Formula  Space group  System  Theory  Remark  Mean atomic volume [Å³/atom]  experiment
BaSrTi2O6  P4/mmm, #123  (100) biaxial strain, ε = +1.5%  GGA-PBEsol  -  12.4  -
rock-salt GaN  -  -  r²SCAN  -  9.4  GaN (P63mc): volume 11.52 Å³/atom (diffraction)
Tl2CO3  C2/m, #12  (010) biaxial strain, ε = +4.5%  SevenNet-0 (machine-learned potential)  doubtful: it relaxed to a cell whose proportions differ from the given one's by over 8%  19.7  -
perovskite CaTiO3  Pnma, #62  (001) biaxial strain, ε = +1%  r²SCAN  -  11.4  unstrained CaTiO3 (Pnma): volume 11.18 Å³/atom (diffraction)